At the TASK level, CaCrO4 (I4_1/amd) shows a calculated bandgap of 2.98 eV.

At the r2SCAN with independent particles and HSE06's gap, at long wavelengths level, karrooite (MgTi2O5) (Cmcm) shows a long-wavelength birefringence in the independent-particle approximation of 0.094 and a long-wavelength refractive index (IPA) of 2.09. In the lab, it shows a refractive index of 2.23 (at 589 nm, greatest principal value).

According to a calculation of effective masses (r2SCAN on HSE06+D3's structure, without spin-orbit coupling), Zn2SeBr2 (P-4m2) has an average effective mass of holes of 1.03 mₑ, a m*_DOS,e of 0.24 mₑ, an electron effective mass in the lightest direction of 0.23 mₑ, a largest principal value of the conduction-band effective mass tensor of 0.31 mₑ, an energy of the next band above the CBM at the same k-point, relative to the CBM of 1.15 eV and a DOS effective mass md* for holes of 3.61 mₑ.

According to DFT (r2SCAN), TlLuW2O8 (P-3m1) (remark: without LO-TO splitting) has a highest Γ-point phonon frequency of 1005 cm^-1.

According to hybrid DFT (HSE06), Li3Ge4Br11 (C2/m) has a calculated minimum direct energy gap of 3.40 eV.

According to r2SCAN+rVV10, TiV4B4P3 (P-6m2) has a D_calc of 5.10 g cm⁻³, a formation energy with respect to competing phases of 18 meV atom⁻¹, a cohesive energy of 5.96 eV/atom and a total density of states (TDOS) at EF of 0.31 per eV per atom.

At the DFT (r2SCAN) level, BaCu2S2 (I4/mmm) (remark: without LO-TO splitting) shows a highest Γ-point phonon frequency of 296 cm^-1.

According to r2SCAN, of the electrons alone, at long wavelengths, SrVO2N (P4mm) has a refr. index of 2.418 and a birefringence Δn of 0.261.

At the PET-MAD, harmonic (on a structure that the potential relaxed and DFT didn't) level, BaAlGe (P63/mmc) shows a frequency of the softest zone-centre optic mode with a machine-learning interatomic potential (negative when imaginary) of 27 cm^-1, a highest Γ-point phonon frequency without LO-TO splitting (machine-learning potential) of 341 cm^-1, a MLIP-predicted frequency of the softest cell-doubling mode (negative for an unstable mode) of 40 cm^-1, a largest imaginary phonon frequency from a machine-learning potential (given as negative, 0 if none) of 0 cm^-1, a maximum phonon frequency (machine-learning potential) of 341 cm^-1 and a MLIP-predicted mean phonon wavenumber of 148 cm^-1.

According to DFT (r2SCAN), TiP2OS6 (Fdd2) has a calculated bandgap of 1.99 eV.

At the r2SCAN+rVV10 level, PtSeI (P42/mmc) shows a flat-surface solar absorptance of 49 %, a localized surface plasmon resonance quality factor −ε1/ε2 at 633 nm of 0.00, an optical reflectance for 633 nm light of 55 %, a T_vis (daylight, 10 nm thick film) of 44 %, a reflectance difference between polarizations at 633 nm of 47 points and an average interband ε2 from 800 to 2500 nm of 2.1.

According to DFT (r2SCAN), Pd5InSe (P4/mmm) has a bulk resistivity at room temperature of 32.5 μΩ-cm.

At the DFT (r2SCAN) level, LaNiC2 (Cc) shows a net spin moment of 0.00 μ_B/atom.

According to DFT (r2SCAN), 1T-PtTe2 has a width of the photon-energy range with indefinite permittivity of 0.00 eV, a CIELAB chroma of 3, a L* value of 86, an a* (CIE 1976 L*a*b*) of -3, a b* component in CIE L*a*b* color space of 2 and a lowest principal plasma energy of 4.09 eV.

At the DFT (r2SCAN) level, wurtzite-derived BeSiN2 shows a m*_DOS,e of 0.78 mₑ, an electron effective mass in the lightest direction of 0.36 mₑ, a largest principal value of the conduction-band effective mass tensor of 0.60 mₑ, an energy of the next band above the CBM at the same k-point, relative to the CBM of 0.62 eV, a DOS effective mass md* for holes of 2.47 mₑ and a hole effective mass in the lightest direction of 1.00 mₑ.

According to hybrid DFT (HSE06), BaBiO2Cl (Cmcm) has a calculated minimum direct energy gap of 4.39 eV and a calculated SOC-corrected band gap of 4.08 eV. Experimentally, it has a band gap of 3.71 eV (powder, UV-vis diffuse reflectance).

At the HSE06+D3 level, RbPS2 (Imma) shows a ΔEf of -0.80 eV/atom.

According to DFT (r2SCAN), Ho3ScO6 (R-3) has a volume per atom of 13.8 Å³ per atom.

According to r2SCAN, of the electrons alone, at long wavelengths, TaO(AsO4) (P21/c) has a refr. index of 1.904 and a birefringence Δn of 0.065.

According to r2SCAN+rVV10, V2O5 (C2/m) has a D_calc of 3.33 g cm⁻³, a formation energy with respect to competing phases of 47 meV atom⁻¹ and a cohesive energy of 5.90 eV/atom. Measurements on V2O5 (Pmmn) find a cohesive energy of 5.56 eV per atom. Measurements on V2O5 (orthorhombic, Pmmn) find a density of 3.35 g/cm³ (theoretical density).

At the r2SCAN+rVV10 level, KNaLi12S7 (I4mm) shows a volume per atom of 16.4 Å³ per atom.

At the hybrid DFT (HSE06) level, Cs3AgO (R-3) shows a calculated minimum direct energy gap of 2.21 eV.

According to a learned potential, at 300 K with vibrations, on a structure that the potential relaxed and DFT didn't, Pd2Cu3Zn4In (R-3m) has a V(300 K) from an ML potential including phonons of 14.21 Å³ per atom.

At the DFT (r2SCAN) level, Li7Ag2As3 (I-4m2) shows a r2SCAN starting-point direct band gap of 0.87 eV.

According to r2SCAN+rVV10, NaBa2O (Cmme) has a net spin moment of 0.00 μ_B/atom.

According to DFT (r2SCAN), Sn2SbTe2 (I4/mmm) has a volume per atom of 31.6 Å³ per atom.

According to DFT (r2SCAN), Ti3InB4 (P-6m2) has a D_calc of 5.58 g cm⁻³, a cohesive energy of 6.06 eV/atom and a total density of states (TDOS) at EF of 0.261 per eV per atom.

At the r2SCAN with independent particles and HSE06's gap, at 589 nm level, zircon-type LuPO4 (gap: HSE06, wavelength: 589, thickness: 500) shows a refractive index n at 589 nm (below the direct band gap) of 1.78 and an optical birefringence at λ = 589 nm (provided ħω is below the direct bandgap) of 0.068.

At the r2SCAN+D4 level, AuAsSe (Pca2_1) shows a ΔEf of -0.10 eV/atom.

At the anisotropic Eliashberg theory in PBEsol level, L21 ScCu2In shows an anisotropic Eliashberg Tc of 0.0 K.

According to DFT (r2SCAN), LaAs2 (P1) has an optical dielectric constant calculated with r2SCAN of 16.87.

At the DFT (r2SCAN) level, Heusler LiAg2In (Fm-3m) shows a ρ(300 K) for 8 nm × 8 nm wire from r2SCAN of 19.5 μΩ-cm.